[r2SCAN] Heusler TiAlRu2 (remark: without LO-TO splitting): maximum zone-center phonon frequency (no LO-TO splitting) = 330 1/cm
[r2SCAN] InScSe3 (P63/mmc): calculated direct gap Eg,dir = 0.711 eV
[r2SCAN] AlCu (P4/nmm), on the lattice of NiCu: density of states within about 0.2 eV of the Fermi energy = 0.317 states/eV per atom, mean Fermi velocity ⟨vF⟩ = 8.696 10⁵ m/s
[PBEsol] Ba2MnMoO6 (Fm-3m): a-axis length = 8.022 Å, crystal density = 6.709 g/cc, mean NN distance = 2.143 Å, shortest center-to-vertex distance in the Mn coordination polyhedron = 2.054 Å, maximum distance from Mn to its first-shell neighbors = 2.054 Å [observed: a = 8.182 Å (diffraction)]
[PBEsol] Ga6AlP3As4 (R3m), +1.5% [11-20] uniaxial strain: hole eff. mass (directional harmonic avg.) = 0.155 mₑ, ΔE vs. the undeformed cell = 1.699 meV atom⁻¹, uniaxial stress σ (positive in tension) = 1.750 GPa
[PBEsol] LaRu2Ge2 (I4/mmm), +1% isotropic strain within the (110) plane: a-axis length = 4.278 Å, lattice parameter c = 10.15 Å, crystal density = 8.691 g/cc, mean NN distance = 2.608 Å, shortest center-to-vertex distance in the La coordination polyhedron = 3.301 Å, maximum distance from La to its first-shell neighbors = 3.701 Å [observed: unstrained LaRu2Ge2 (I4/mmm): a = 4.314, c = 10.129 Å (polycrystal, X-ray diffraction)]
[PET-MAD-S 1.6 (machine-learned potential)] ordered Sn0.0625Ge0.0625Si0.875 (P-42m), -4.5% [100] uniaxial strain: ΔE vs. the undeformed cell = 12.42 meV atom⁻¹, uniaxial stress σ (positive in tension) = -4.067 GPa
[PBEsol] AgGaSeS (I212121), -3% isotropic strain within the (001) plane: mean atomic volume = 22 A^3/atom